| crystal | space group | method | result | lab value |
|---|---|---|---|---|
| Y$_{6}$FeBi$_{2}$ intermetallic | No. 189 | vdW-DF2 | magnetization M 0.08 Bohr magnetons per atom | - |
| NbAu$_{2}$ intermetallic | No. 191 | DFT (r2SCAN) | cell length a 4.661 Å; c 2.748 Å; crystal density 15.64 g/cm^3; mean nearest-neighbor separation 2.710 Å; shortest Au–X distance (X in the first shell) 2.691 Å; longest Au bond length in the first coordination shell 3.022 Å | a = 4.61, c = 2.72 Å (diffraction) |